DFT results

## tetragonal Cu₂ClF (space group P4/mmm)
AM05 results
computed band gap: 0.00 eV

## CaCH2O3Cl (space group C2/m), -1% biaxial strain in the (001) plane
LDA results
computed band gap: 3.43 eV

## stannite Cu₂ZnGeS₄, at 4 GPa
SCAN results
computed band gap: 0.89 eV
observed: Cu2ZnGeS4 (stannite, I-42m) at ambient pressure: band gap = 2.25 eV (300 K, direct)

## perovskite CdSnO₃
HSE06 results
computed band gap: 2.50 eV
observed: band gap = 3.0 eV (powder)

## Ge4S2SeTe (space group C2/m)
LDA results
computed band gap: 0.00 eV

## trigonal Al₂GaNAs₂ (space group P3m1), lattice fixed to that of Al₂GaNP₂
HSE06 results
computed band gap: 0.00 eV

## boehmite (HAlO₂) (space group Cmc2₁)
HSE06@PBE results
computed band gap: 7.22 eV

## BaTiO3 (space group Amm2), +1.5% uniaxial strain along [010]
r2SCAN0 results
computed band gap: 4.81 eV
observed: BaTiO3 (P4mm): band gap = 3.2 eV (undoped)